Computed values

| Compound | Space group | System | Theory | Remark | Magnetic moment [μB/atom] | observed |
|---|---|---|---|---|---|---|
| PdMnFe$_6$B$_4$ | Amm2, orthorhombic | - | DFT-HSE06 | - | 1.6 | - |
| Heusler InPd$_2$Mn | - | pressurized to 10 GPa | rVV10+SOC | - | 1.0 | - |
| MnRb$_2$CsO$_4$ | I$\bar{4}$, tetragonal | in the CsRb$_2$ReO$_4$ lattice | DFT-HSE06 | - | 0.2 | - |
| Heusler FeCo2Ge | Fm-3m | +2.4% uniaxial strain along [110], other dimensions held | DFT (LDA) | - | 1.2 | unstrained FeCo2Ge (Fm-3m): net moment 1.44 μB/atom |
| SnNi$_{10}$Si | C2/m, monoclinic | - | AM05 | - | 0.1 | - |
| SrRuTeO6 | P312 | at 10 GPa | DFT-HSE06 | - | 0.2 | - |
| ZnCoZrSc | P4mm, tetragonal | [001], [100] shear strain component = +1.5% | mBEEF | - | 0.2 | - |
| PrAlSe2 | Pm | on the lattice of PrGaSe2 | DFT-r2SCAN | - | 0.5 | - |
| MnVCs$_2$F$_6$ | Fm$\bar{3}$m, cubic | - | DFT (LDA) | - | 0.2 | - |
| CrTiSe$_2$ | P$\bar{3}$1m, trigonal | - | TM | doubtful | 0.6 | - |
| VWTe$_4$ | R3m, rhombohedral | - | DFT-r2SCAN | - | 0.2 | - |
| CuAuCo | P3m1, trigonal | +2% equibiaxial strain in (11$\bar{2}$0) | DFT-PBEsol | - | 0.6 | - |
| Cu$_5$Co | P4/mmm, tetragonal | uniaxial [001] strain of +1.5% | DFT-PBEsol | - | 0.3 | - |
| AgNi$_3$N | Pm$\bar{3}$m, cubic | +1.5% equibiaxial strain in (001) | TM | - | 0.2 | - |
| B2 RhMn | - | +1.6% equibiaxial strain in (110) | DFT-PBEsol | - | 2.0 | - |
| La2InFeO6 | R-3 | - | DFT (LDA) | not the ground state | 0.5 | - |
| MgCdCo2O4 | R3m | - | DFT-r2SCAN | not the ground state | 0.8 | - |
| Ru$_2$Si$_3$ | I4/mmm, tetragonal | - | PBEsol+SOC | - | 0.1 | - |
| NiMn$_2$Cr | P4/mmm, tetragonal | uniaxial [100] strain of +0.75% | optPBE-vdW | doubtful | 1.1 | - |
| PbCo$_2$Mn | Fm$\bar{3}$m, cubic | - | DFT-PBEsol | - | 1.3 | - |
| PbMn$_2$BaGe | Cmcm, orthorhombic | - | DFT-HSE06 | not the ground state | 1.7 | - |
| γ′-AlNi$_3$ | Pm$\bar{3}$m, cubic | uniaxial [001] strain of +2% | vdW-DF2 | - | 0.2 | unstrained AlNi3 (Pm-3m): net moment 0.0563 μB/atom (at a low temperature) |
| In$_6$TiHfSc$_4$ | I4/mmm, tetragonal | - | optB86b-vdW | - | 0.0 | - |
| Ag$_4$Ru | R$\bar{3}$m, rhombohedral | - | optB88-vdW | - | 0.2 | - |